Formula, Space group, System, Method, Volume [Å³ per atom], lab value
MgRhSb, No. 216, -, mBEEF, 19, -
Mo3Ir, No. 223, "ε_[111] = -1%, uniaxial", HSE12, 15, -
Pd4Mo, R-3m, -, r²SCAN, 15, -
calcium monoaluminate, No. 11, -, PET-OMat-S (machine-learned potential), 11, CaAl2O4 (P21/c): volume 12.73 Å³/atom (diffraction)
NbVO5, No. 11, -, r2SCAN+D3(BJ), 12, -
Ta3In, No. 223, -, PBEsol, 18, -
Au3BiSe4, No. 121, -, r²SCAN, 28, -
Zr3TiO8, P-43m, +0.8% biaxial strain in the (001) plane, r²SCAN, 11, -
LaAgO, P4/nmm, -, vdW-DF, 23, -
Pb2AlTaO6, No. 123, -, HSE06, 12, -
ordered Sr0.75Ba0.25O, No. 221, -, rigid-ion Morse (force field), 18, -
Mg2SiS4, No. 227, -, PBEsol, 19, -
tellurium(IV) oxide, No. 5, under 4.5 GPa pressure, HSE06, 14, TeO2 (P41212) at ambient pressure: volume 14.70 Å³/atom (diffraction)
PdSe2, Pbca, +2% uniaxial strain along [100], rev-vdW-DF2, 21, unstrained PdSe2 (Pbca): volume 21.20 Å³/atom (diffraction)
cadmium metastannate, No. 161, -, WC, 13, -
alpha-tungsten(VI) chloride, -, under 2 GPa pressure, HSE06+D3, 24, WCl6 (R-3) at ambient pressure: volume 25.50 Å³/atom (diffraction)